Computed values

PET-MAD-S 1.6 (machine-learned potential) gives SnSi4CGe4 (R3m) an elastic constant C44 of 42.41 GPa. PET-OMat-S (machine-learned potential) predicts that trigonal Sn2CuCoTi2 (P3m1) has an elastic constant C44 of 59.27 GPa, a Poisson's ratio (Hill average) of 0.319, a longitudinal speed of sound in a polycrystal of 4.689 km/s, a transverse speed of sound in a polycrystal of 2.417 km/s and an elastic Debye temperature of 312.6 K. PET-MAD-S 1.6 (machine-learned potential) gives hexagonal TaSiC2 (P63mc) an elastic constant C44 of 75.07 GPa. In experiments on NiO (R-3m), the ordered moment is 2 μB (rhombohedral, for Ni, neutron diffraction), the Poisson's ratio is 0.28 (single crystal, 298 K, Voigt-Reuss-Hill average of measured pseudocubic elastic constants), the longitudinal speed of sound is 6.58 km/s (trigonal, single crystal, 296 K, Hill average from single-crystal constants, ultrasonic pulse), the transverse speed of sound is 3.614 km/s (trigonal, single crystal, 300 K, Hill average from single-crystal constants, ultrasonic pulse) and the Debye temperature is 579.2 K (trigonal, single crystal, 296 K, from elastic constants, ultrasonic pulse). PBEsol+U gives rhombohedral NiO (R-3m) an elastic constant C44 of 137.1 GPa, a largest spin moment on one atom of 1.680 μB, a Poisson's ratio (Hill average) of 0.280, a longitudinal speed of sound in a polycrystal of 7.469 km/s, a transverse speed of sound in a polycrystal of 4.130 km/s and an elastic Debye temperature of 656.6 K. PET-OMAD-S (machine-learned potential) gives ZnCdSe2 (P3m1) an elastic constant C44 of 17.55 GPa, a Poisson's ratio (Hill average) of 0.341, a longitudinal speed of sound in a polycrystal of 3.841 km/s, a transverse speed of sound in a polycrystal of 1.889 km/s and an elastic Debye temperature of 215.4 K. When Mo (Im-3m) is measured, the C44 is 110 GPa (bcc, single crystal, 298 K), the Poisson's ratio is 0.31 (polycrystal, 295 K), the longitudinal speed of sound is 6250 m/s (bcc), the transverse speed of sound is 3.4 km/s (293 K) and the Debye temperature is 460 K (bcc). revTPSS predicts that cubic Mo (Im-3m) has an elastic constant C44 of 117.5 GPa, a Poisson's ratio (Hill average) of 0.293, a longitudinal speed of sound in a polycrystal of 6.681 km/s, a transverse speed of sound in a polycrystal of 3.614 km/s and an elastic Debye temperature of 481.2 K. MACE-MPA-0 (machine-learned potential) gives trigonal AgCo (P-3m1) an elastic constant C44 of 33.37 GPa, a Poisson's ratio (Hill average) of 0.339, a longitudinal speed of sound in a polycrystal of 4.401 km/s, a transverse speed of sound in a polycrystal of 2.171 km/s and an elastic Debye temperature of 295.9 K. SevenNet-l3i5 (machine-learned potential) predicts that hexagonal Al2LaB (P6222) has an elastic constant C44 of 9.04 GPa, a Poisson's ratio (Hill average) of 0.385, a longitudinal speed of sound in a polycrystal of 4.557 km/s, a transverse speed of sound in a polycrystal of 1.968 km/s and an elastic Debye temperature of 249.7 K. PBE predicts that Cs4IrPtF12 (P-3m1) has an elastic constant C44 of 4.94 GPa and a largest spin moment on one atom of 0.495 μB. As measured, V2O3 (phase not stated) has a Debye temperature of 643 K (150 to 273 K, from elastic constants). As measured, V2O3 (α-Al2O3 type (trigonal), R-3c) has a Poisson's ratio of 0.294 (single crystal, 298 K, Hill average, ultrasonic pulse), a longitudinal speed of sound of 7.517 km/s (single crystal, 273 K, Hill average, ultrasonic pulse) and a transverse speed of sound of 4.058 km/s (single crystal, 273 K, Hill average, ultrasonic pulse). PET-OMAD-S (machine-learned potential) gives rhombohedral V2O3 (R-3m) an elastic constant C44 of 16.70 GPa, a Poisson's ratio (Hill average) of 0.368, a longitudinal speed of sound in a polycrystal of 6.354 km/s, a transverse speed of sound in a polycrystal of 2.899 km/s and an elastic Debye temperature of 371.0 K. SevenNet-l3i5 (machine-learned potential) predicts that rhombohedral HgBaS2 (R-3m) has an elastic constant C44 of 1.71 GPa. PET-MAD-S 1.6 (machine-learned potential) predicts that InGa4P2As3 (R3m) has an elastic constant C44 of 34.47 GPa. PET-OMAD-S (machine-learned potential) gives In4PAsSb2 (R3m) an elastic constant C44 of 18.92 GPa. PET-OMat-S (machine-learned potential) predicts that rhombohedral GeSnSeTe (R3m) has an elastic constant C44 of 20.68 GPa, a Poisson's ratio (Hill average) of 0.259, a longitudinal speed of sound in a polycrystal of 2.986 km/s, a transverse speed of sound in a polycrystal of 1.703 km/s and an elastic Debye temperature of 184.5 K. SevenNet-l3i5+D3(BJ) (machine-learned potential) predicts that hexagonal AlB5As6 (P-6m2) has an elastic constant C44 of 4.48 GPa and a Poisson's ratio (Hill average) of 0.299. SevenNet-0 (machine-learned potential) predicts that rhombohedral AlLuO3 (R3m) has an elastic constant C44 of 116.0 GPa, a Poisson's ratio (Hill average) of 0.306, a longitudinal speed of sound in a polycrystal of 6.348 km/s, a transverse speed of sound in a polycrystal of 3.357 km/s and an elastic Debye temperature of 495.9 K.